As measured, C14H20MnN2O10 (P-1) has a = 5.419, b = 9.05, c = 10.044 Å (single crystal, 295 K, single-crystal diffraction, on the paper's own axes). C<sub>14</sub>H<sub>20</sub>MnN<sub>2</sub>O<sub>10</sub> (#2) was studied in r2SCAN+D3(BJ) (remark: doubtful: two programs disagree under rVV10), where its unit-cell edge length b equals 8.612 Å.
Pb<sub>5</sub>S<sub>2</sub>SeTe<sub>2</sub> (#107) (at 2 GPa) was studied in DFT (LDA), where its average volume per atom equals 28.1 Å³/atom.
C<sub>26</sub>H<sub>8</sub>I<sub>2</sub>F<sub>14</sub>N<sub>2</sub>O<sub>4</sub> (#2) was studied in HISS+SOC, where its effective mass of electrons equals 2.93 m0.
Ni<sub>2</sub>RhFe<sub>7</sub> (#156) was studied in DFT-PBEsol (remark: doubtful), where its magnetic moment equals 0.47 μB/atom.
IrSc<sub>2</sub>Mg (#123) (+0.5% biaxial strain in the (110) plane) was studied in MS2, where its DOS near E<sub>F</sub> (about ±0.2 eV) equals 0.562 states/eV per atom and its mean carrier speed at the Fermi energy equals 4.185 10⁵ m/s.
Sc<sub>2</sub>Ge<sub>3</sub> (#71) was studied in DFT (r2SCAN), where its lattice parameter a equals 3.843 Å, its unit-cell edge length b equals 6.286 Å, its lattice constant c equals 7.829 Å, its crystallographic density D<sub>x</sub> equals 5.405 g cm⁻³ and its avg. NN distance r<sub>NN</sub> equals 2.681 Å.
Within hybrid DFT (HSE06), dibromogermane (#12) (remark: doubtful) is found to have a hole effective mass m<sub>h</sub>* harmonically averaged over directions of 1.577 m0.
SnZrPb<sub>2</sub>O<sub>6</sub> (#25) (+2% biaxial strain in the (001) plane) was studied in DFT-PBEsol, where its energy difference ΔE with respect to the unstrained lattice equals 9.182 meV per atom and its average in-plane stress (tensile positive) equals 5.104 GPa.